DFT results

compound; symmetry; theory; remark; result; experiment
Ba2SrTaO5(OH); P1; HSE06; -; calculated least direct gap 5.67 eV; -
NaI3Br3; P1; r2SCAN+rVV10; -; calculated least direct gap 1.23 eV; -
LuNiAs; P-62m; r2SCAN; -; magnetic moment 0.00 μB/atom; -
Cd2PCl2; P21/c; r2SCAN+rVV10 with independent particles and HSE06's gap, where absorption reaches 1 per μm; by direct transitions alone, 0.77 eV above the indirect gap; photon energy at which absorption reaches 1 per μm 3.15 eV; -
AgAl5S8; F-43m; r2SCAN; -; calculated least direct gap 1.96 eV; -
TlInS2; I-42d; r2SCAN; -; volume 28.6 Å³/atom; TlInS2 (P63/mmc): volume 23.43 Å³/atom (diffraction)
2H-PbI2; -; DD-RSH-CAM with spin-orbit coupling; -; calculated band gap 2.57 eV; band gap 2.32 eV (hexagonal, 298 K)
CaMg2Au; Cmcm; r2SCAN; -; "share of sunlight that a flat surface absorbs 27 %; plasmonic quality −ε1/ε2 at 350 nm 1.85; reflectance at 350 nm 70 %; transmittance of daylight through a film 10 nm thick 35 %; contrast of the reflectance between polarisations at 350 nm 11 points; ratio of the second-greatest to the greatest of the three principal plasma energies 0.95"; -
ThRuSi; P4/nmm; r2SCAN; -; "density 9.72 g/cm³; cohesive energy 6.50 eV/atom; states at Fermi level 0.418 per eV per atom"; -
cubic Na3PSe4; I-43m; r2SCAN; -; volume 24.4 Å³/atom; -
ordered Zr0.5Ti0.5Se2; Imma; r2SCAN+rVV10; -; magnetic moment 0.00 μB/atom; -
Sc3Mg; P63/mmc; r2SCAN; -; "density 2.72 g/cm³; cohesive energy 3.44 eV/atom; states at Fermi level 1.212 per eV per atom"; -